Calculated properties

formula, symmetry, system, theory, result, measured
wurtzite LiF, P63mc, -, DFT (PBE), atomic volume 10.3 Å3/atom, LiF (Fm-3m): volume 8.17 Å³/atom (diffraction)
ZnSiN2, P21/c, at 5 GPa, PET-OMat-S (machine-learned potential), atomic volume 10.9 Å3/atom, -
CdMnO2, R-3m, at 15 GPa, DFT (PBE), volume change -8.312 %, -
Cd3ZnTe4, Cm, -1.5% biaxial strain in the (001) plane, PET-OMAD-S (machine-learned potential), strain energy Es 2.689 meV per atom; mean in-plane stress (negative in compression) -0.884 GPa, -
AlBiSc2O6, R3, -, WC, calculated minimum direct band gap 2.756 eV, -
In2Al2P3Sb, Pm, -, hybrid DFT (HSE06), calculated minimum direct band gap 0.716 eV, -
CdSc4As4S, R3m, -, PET-OMat-S+D3(BJ) (machine-learned potential), atomic volume 27.2 Å3/atom, -
antifluorite Li2Te, Fm-3m, -, CHGNet 0.3.0 (machine-learned potential), atomic volume 22.9 Å3/atom, volume 22.93 Å³/atom (diffraction)